DFT results

| compound | symmetry | case | experiment | method | result |
|---|---|---|---|---|---|
| Pt35SiS36 | Pmm2 | - | - | r2SCANh | formation energy per atom -0.60 eV atom⁻¹ |
| AsTeS2 | No. 1 | Ge replacing As | - | the study of a defect (r2SCAN+rVV10, against HSE06's band edges) | defect formation energy at mid-gap under the most favorable growth conditions 0.87 eV |
| TaGaCs2Se4S | No. 5 | - | - | r2SCAN+rVV10 | V/N 31.3 Å³ per atom |
| lanthanum actinium gallium nitride LaAc2GaN3 | No. 166 | - | - | r2SCAN | incompressibility 91 GPa |
| ordered Cd0.8Zn0.2Te0.4Se0.6 | No. 160 | - | - | HSE06 | calculated band gap 0.99 eV |
| Co2ThAsN | No. 63 | - | - | r2SCAN | maximum on-site magnetic moment 1.36 μB; magnetization 0.00 T; absolute DOS spin polarization at EF 0.00 %; energy of the lowest non-ferromagnetic order relative to the ferromagnetic state -72.2 meV per magnetic atom |
| lithium copper aluminum oxide LiCuAl2O4 | No. 164 | - | - | r2SCAN | calculated density 4.38 g/cm³; E_compound − E_competing phases 2 meV per atom; cohesive energy 5.63 eV atom⁻¹ |
| InBO3 | No. 182 | - | - | r2SCAN | magnetic moment per atom 0.00 Bohr magnetons per atom |
| AuZnGa intermetallic | No. 216 | - | - | r2SCAN | formation energy per atom -0.21 eV atom⁻¹ |
| 3C-AlN | - | - | - | G0W0 with the Bethe-Salpeter equation (from r2SCAN) | lowest G₀W₀-BSE excitation energy at Q = 0 6.08 eV; calculated binding energy of the exciton associated with the optical gap 0.22 eV |
| ordered SnTe0.25Se0.75 | No. 36 | - | - | G0W0 with spin-orbit coupling | calculated band gap 1.04 eV |
| N2H7CuAl2F8 | No. 1 | - | - | r2SCAN | modulus of rigidity 23 GPa; elastic modulus (E) 57 GPa |
| strontium tungsten oxide SrWO4 | No. 141 | - | SrWO4 (scheelite, I41/a): bulk modulus 63 GPa (powder, ADXRD in diamond-anvil cell) | r2SCAN+rVV10 | incompressibility 73 GPa |
| PdPtIn2 intermetallic | No. 225 | interstitial H atom | - | r2SCAN | H binding energy (one added atom) -0.87 eV; volume change on inserting one H atom 6.4 Å^3; total magnetic moment of the cell with one extra H atom relative to the pristine cell 0.00 μB |
| Ba2Ru2Cu4P5 | I4mm | - | - | r2SCAN | formation energy per atom -0.66 eV atom⁻¹ |
| Zr2SiO6 | I41/a | - | - | r2SCAN | modulus of rigidity 59 GPa; elastic modulus (E) 162 GPa |